MoAg6 (Fm-3m), -0.5% uniaxial strain along [111]
functional: EAM (force field)
volume: 19 Å³ per atom

GaSc₂As₃ (Cmcm), at 6 GPa
functional: DFT (PBE)
volume: 23 Å³ per atom

NaTi2VF11 (C2/m)
functional: PBE+U
volume: 13 Å³ per atom

cubic lead titanate (Pm3̄m)
functional: PET-MAD-S 1.6 (machine-learned potential)
volume: 12 Å³ per atom
measured: PbTiO3 (P4mm): volume 12.68 Å³/atom (298 K, diffraction)

Sn₄S₅Se₃ (Cm)
functional: PET-OMat-S (machine-learned potential)
volume: 26 Å³ per atom

Nb (Im-3m)
functional: optB86b-vdW
volume: 18 Å³ per atom
measured: volume 17.98 Å³/atom (diffraction)

Ni4GePt (P-6m2)
functional: r2SCAN meta-GGA
volume: 12 Å³ per atom

Ga5InP4As2 (Cm)
functional: PET-OMat-S (machine-learned potential)
volume: 23 Å³ per atom